Simulation summary

As measured, Mn2IrSn (inverse tetragonal Heusler, I-4m2) has a saturation moment per atom of 0.375 μB (1.8 K, SQUID magnetometry).
Task: estimate the GGA-PBEsol result for Mn2IrSn in F-43m (remark: not the ground state).
Answer: net magnetization 1.56 μ_B/atom

Task: estimate the GGA-PBEsol result for YHf2TaO8 in No. 119.
Answer: lowest q = 0 optical phonon frequency ν_opt (minus sign if imaginary) -84.11 cm^-1, average electronic part of the relative permittivity 4.870, directionally averaged long-wavelength refractive index 2.207 and birefringence Δn (ne − no) 0.140

Task: estimate the GGA-PBEsol result for Ru7Rh in No. 187.
Answer: ρab (phonon-limited, 300 K) 7.346 micro-ohm cm, phonon-limited electrical resistivity ρc at 300 K 9.028 micro-ohm cm, electron-phonon coupling parameter 0.418 and 300 K electron mean free path 7.670 nm

Task: estimate the r²SCAN+rVV10 result for Zn2Pb2BiAsSb2 in No. 1.
Answer: density of states within about 0.4 eV of the Fermi energy 0.157 states/eV per atom